First-principles data

[optB88-vdW] NbMo3 [Cmmm, No. 65], under uniaxial strain of +1% in the [010] direction: volume per atom = 16.4 Å³/atom
[PBE] ScSn2TaO6 [Amm2, No. 38]: conduction-band effective mass = 0.39 m₀
[PBE] GeC (germanium carbide) [R-3m, No. 166], in the SiC lattice: avg. NN distance r_NN = 1.731 Å, average nearest-neighbor distance at the 3-coordinate Ge site = 1.929 Å
[rev-vdW-DF2] FeSe (iron selenide) [P4/nmm, No. 129] (remark: doubtful): bulk resistivity × MFP, basal plane = 12.04 10⁻¹⁶ Ω m², ρ × λ parallel to the c axis = 245.0 10⁻¹⁶ Ω m²
[PBEsol] γ-Ca2SiO4 [Pnma], +2% biaxial strain in the (100) plane (remark: doubtful): orientationally averaged effective hole mass (harmonic average) = 3.810 m₀
[PBE] HgSiNP [P3m1, No. 156], under uniaxial strain of -0.75% in the [11-20] direction: lattice parameter a = 3.638 Å, unit cell dimension c = 6.199 Å, density = 6.426 g/cm^3, avg. NN distance r_NN = 2.000 Å, minimum first-shell coordination distance d_min of N = 1.677 Å, maximum first-shell N–neighbour separation r_max = 1.677 Å
[PBEsol+D3(BJ)-ATM] cubic thorium dioxide, -2% biaxial strain parallel to (001) (remark: without LO-TO splitting): highest Γ-point phonon frequency = 491 cm^-1 [measured: ThO2 (Fm-3m): highest zone-centre phonon = 466 cm⁻¹ (by Raman spectroscopy, on a single crystal)]
[r2SCAN+D3(BJ)] K4SnS4 [P-43m, No. 215], -0.75% biaxial strain parallel to (001): computed lowest direct band-gap energy E_dir = 2.303 eV